Computed values

Crystal, Space group, System, expt., Method, Remark, Result
permingeatite (Cu₃SbSe₄), -, -, volume 22.59 Å³/atom (diffraction), GGA-PBE, -, average volume per atom 24.3 Å³ per atom
Al₂Ga₂GeO₈, "C2/m, No. 12", +1% uniaxial strain along [001], -, GGA-PBEsol, -, a-axis lattice constant 11.90 Å; b 2.945 Å; length of lattice vector c 9.380 Å; mass per unit volume 4.879 g/cm³; mean NN distance 1.847 Å; shortest bond length from Ga to its first coordination sphere 1.819 Å
Fe, "Im3̄m, No. 229", +0.8% biaxial strain in the (001) plane, -, EAM (force field), -, strain energy 0.997 meV per atom; average in-plane stress (σxx + σyy)/2 (tensile > 0) 1.715 GPa
SnWTe4, P-6m2, -, -, rev-vdW-DF2, -, average volume per atom 28.3 Å³ per atom
ordered Sc₀.₇₅In₀.₂₅N, "P4̄3m, No. 215", +0.5% biaxial strain in the (111) plane, -, mBJ, -, electron effective mass 0.37 mₑ
cubic O₃SrTi, -, +0.8% biaxial strain in the (110) plane, "unstrained O3SrTi (Pm-3m): density 5.1 g/cm³ (synthetic, specific gravity)", GGA-PBEsol, -, mass per unit volume 5.097 g/cm³; mean NN distance 2.111 Å; shortest bond length from O to its first coordination sphere 1.951 Å; longest O–X distance (X = first-shell neighbor) 1.964 Å; out-of-plane strain normal to (110) -0.498 %
N₂OSiSn, "Cc, No. 9", -, -, GGA-PBEsol, -, incompressibility 70 GPa
Ta2O5, Pmmn, +1% biaxial strain in the (100) plane, unstrained Ta2O5 (phase not stated): density 8.02 g/cm³, GGA-PBE, -, a-axis lattice constant 3.840 Å; b 13.26 Å; length of lattice vector c 3.944 Å; mass per unit volume 7.308 g/cm³; mean NN distance 1.912 Å; shortest bond length from O to its first coordination sphere 1.866 Å
CrMg₂MoO₈, "Amm2, No. 38", -0.75% uniaxial strain along [100], -, LDA+U, -, "strain energy 0.183 meV per atom; σ (uniaxial, tension positive) -0.652 GPa"
cubic CaF₂, -, -, "formation enthalpy -1229.3 kJ/mol (fluorite, 298 K)", r²SCAN, doubtful: it includes the strain energy of another functional's geometry, formation energy per atom -4.24 eV per atom
rock-salt OV, "Fm3̄m, No. 225", on the lattice of VN, -, DFT-LDA, -, calculated VBM–CBM gap 0.00 eV
ZrVO4, P-3m1, -, -, r2SCAN+rVV10, -, magnetic moment 0.17 μB per atom
ordered Cd₀.₅Zn₀.₅Se, "Cm, No. 8", "-2.4% biaxial strain in the (001) plane, other dimensions held", -, GGA-PBEsol, -, hole conductivity effective mass (directional harmonic mean) 0.219 mₑ; average in-plane stress (σxx + σyy)/2 (tensile > 0) -3.344 GPa
Sb₇V₃, "Im3̄m, No. 229", -, -, GGA-PBEsol, -, average volume per atom 21.1 Å³ per atom
ordered Hf₀.₂₅Zr₀.₇₅O₂, "P4̄m2, No. 115", -, -, SevenNet-0 (machine-learned potential), -, average volume per atom 11.6 Å³ per atom
CrHfNO, "R3m, No. 160", -, -, GGA-PBE, -, magnetic moment 0.25 μB per atom
Pd2HgAg, C2/m, +1% biaxial strain in the (010) plane, -, r²SCAN, -, average volume per atom 16.9 Å³ per atom
O₄SSn, "Pnma, No. 62", -, -, HSE06@PBE, -, calculated direct band gap 5.171 eV
NaCl-type BrNa, -, -, volume 26.64 Å³/atom (diffraction), RPBE, -, average volume per atom 29.8 Å³ per atom
NaSb, "P4/mmm, No. 123", -, -, PW91, -, DOS within ~0.2 eV of EF 0.306 states/eV per atom; Fermi velocity averaged over the Fermi surface 11.68 10⁵ m/s
LaNi₂O₆Y, "Pmc2₁, No. 26", -, -, PBE+U, -, average volume per atom 11.4 Å³ per atom
ordered W₀.₂₅Mo₀.₇₅Te₂, "P6̄m2, No. 187", -, -, DFT-LDA, doubtful: it includes the strain energy of another functional's geometry, formation energy per atom -0.24 eV per atom
Ba₂O₉SrTi₃, "P4mm, No. 99", +1% biaxial strain in the (100) plane, -, rigid-ion Morse (force field), -, average volume per atom 12.7 Å³ per atom
siderite (CFeO₃), "R3̄c, No. 167", +0.8% biaxial strain in the (0001) plane, -, GGA-PBEsol, -, out-of-plane strain normal to (0001) -0.986 %
Al₃Ge₂, "P4/mbm, No. 127", -, -, GGA-PBE, -, average volume per atom 18.2 Å³ per atom
Ba₂Hf₃O₉Pb, "P4/mmm, No. 123", -, -, SevenNet-0 (machine-learned potential), -, lowest optical phonon frequency at Γ (imaginary shown as negative) -82.90 cm^-1
AsB₂N, "P3m1, No. 156", -, -, GFN1-xTB (tight binding), -, average volume per atom 11.7 Å³ per atom
CdGeO₄Zn, "Imma, No. 74", -, -, WC, -, electron effective mass 0.18 mₑ
AgAu₂Pt₃, "C2, No. 5", +1.6% biaxial strain in the (001) plane, -, optB86b-vdW, -, DOS within ~0.2 eV of EF 0.728 states/eV per atom
K2TaNbO6, P4/mmm, +0.5% biaxial strain in the (110) plane, -, PET-MAD-S 1.6 (machine-learned potential), -, average volume per atom 12.9 Å³ per atom
ordered Al₀.₅Ga₀.₅P, "P3m1, No. 156", -, -, GGA-PBE, -, a-axis lattice constant 3.881 Å; length of lattice vector c 6.386 Å; mass per unit volume 3.162 g/cm³; mean NN distance 2.380 Å; shortest bond length from Al to its first coordination sphere 2.376 Å; longest Al–X distance (X = first-shell neighbor) 2.390 Å
O₆Pb₂SnTi, "P4mm, No. 99", -, -, GGA-PBEsol, -, lowest optical phonon frequency at Γ (imaginary shown as negative) -90.95 cm^-1; mean high-frequency relative permittivity 6.768; long-wavelength refractive index n∞ averaged over polarisation directions 2.602; refractive index difference ne − no -0.075